Computed values

orthorhombic YFeO3 | rev-vdW-DF2 | enthalpy of formation: -2.62 eV per atom
D022 TaAl3 | rVV10 | enthalpy of formation: -0.31 eV per atom [experiment: formation enthalpy -26.1 kcal/mol, or -0.283 eV/atom (298 K)]
perovskite GdMnO3 | vdW-DF3-opt2 | enthalpy of formation: -2.83 eV per atom
double perovskite Sr2YNbO6 | DFT-LDA | enthalpy of formation: -3.47 eV per atom
TmPt3 in Pm-3m | HSEsol | enthalpy of formation: -1.22 eV per atom [experiment: formation enthalpy -364.4 kJ/mol (powder, direct synthesis calorimetry)]
NiSO4 in Cmcm, no. 63 | optB86b-vdW | enthalpy of formation: -1.20 eV per atom [experiment: formation enthalpy -873.2 kJ/mol, or -1.508 eV/atom (orthorhombic, 298 K)]
A15 Nb3Ge in Pm-3n, no. 223 | RPBE | enthalpy of formation: -0.28 eV per atom
LuAu2 in I4/mmm, no. 139 | optB88-vdW | enthalpy of formation: -0.91 eV per atom
zinc-blende CdTe in F-43m | vdW-DF3-opt2 | enthalpy of formation: -0.37 eV per atom [experiment: formation enthalpy -102.6 kJ/mol, or -0.5317 eV/atom (298 K)]
triclinic CuWO4 | optB88-vdW | enthalpy of formation: -1.82 eV per atom [experiment: formation enthalpy -1105 kJ/mol (298 K)]
L12 LuPd3 | vdW-DF3-opt2 | enthalpy of formation: -0.90 eV per atom
Cu2MgSiS4 in Pmn21, no. 31 | optB86b-vdW | enthalpy of formation: -0.76 eV per atom
monoclinic MoO2 in P21/c | r2SCANh | enthalpy of formation: -2.08 eV per atom [experiment: formation enthalpy -588 kJ/mol, or -2.03 eV/atom (298 K)]
HgCl in I4/mmm | RPBE (remark: it relaxed far from the starting structure) | enthalpy of formation: -0.50 eV per atom [experiment: formation enthalpy -265.22 kJ/mol for Hg2Cl2 (298 K)]
C15 LuFe2 in Fd-3m | B3LYP | enthalpy of formation: 0.01 eV per atom
B20 FeGe in P213 | vdW-DF-cx | enthalpy of formation: -0.17 eV per atom
BaV2O5(SeO3) in Pnma | PBE+U | enthalpy of formation: -2.30 eV per atom
NaCl-type ThC | B3LYP | enthalpy of formation: -0.46 eV per atom [experiment: formation enthalpy -125.6 kJ/mol (298 K)]
PtSe2 in P-3m1, no. 164 | DFT (r2SCAN) | enthalpy of formation: -0.46 eV per atom
3R-ZrCl2 in R3m | vdW-DF2 | enthalpy of formation: -1.86 eV per atom [experiment: ZrCl2 (phase not stated): formation enthalpy -502 kJ/mol (298.15 K)]
Rb2ZrF6 in P-3m1 | DFT (PBEsol) | enthalpy of formation: -3.41 eV per atom
RbC8 in Fddd, no. 70 | DFT (r2SCAN) | enthalpy of formation: -0.06 eV per atom [experiment: formation enthalpy -47.8 kJ/mol]
marcasite-type RuP2 in Pnnm | rev-vdW-DF2 | enthalpy of formation: -0.64 eV per atom
eta-Ti4Ni2O | DFT (PBEsol) | enthalpy of formation: -1.12 eV per atom
Fe4O5 in Cmcm, no. 63 | r2SCAN0 | enthalpy of formation: -1.89 eV per atom
LaPO4 in P21/c | rev-vdW-DF2 | enthalpy of formation: -3.17 eV per atom [experiment: formation enthalpy -1994 kJ/mol, or -3.445 eV/atom (powder, 298 K, oxide melt solution calorimetry)]
Fe3Si in Fm-3m, no. 225 | vdW-DF3-opt2 | enthalpy of formation: -0.32 eV per atom [experiment: formation enthalpy -93.8 kJ/mol, or -0.243 eV/atom (298 K)]
FeI2 in P-3m1 | PBE+D3 (remark: D3 may have made this false) | enthalpy of formation: -0.13 eV per atom [experiment: formation enthalpy -24.2 kcal/mol (298 K)]
olivine LiNiPO4 | revPBE+D3 (remark: D3 may have made this false) | enthalpy of formation: -1.82 eV per atom
beryllonite (NaBePO4) in P21/c, no. 14 | HSE06+D3 | enthalpy of formation: -2.62 eV per atom
NbIr in P4/mmm, no. 123 | vdW-DF2 | enthalpy of formation: -0.56 eV per atom
β-AgI in P63mc | r2SCAN+D3 | enthalpy of formation: -0.25 eV per atom [experiment: formation enthalpy -62 kJ/mol (hexagonal, 298 K)]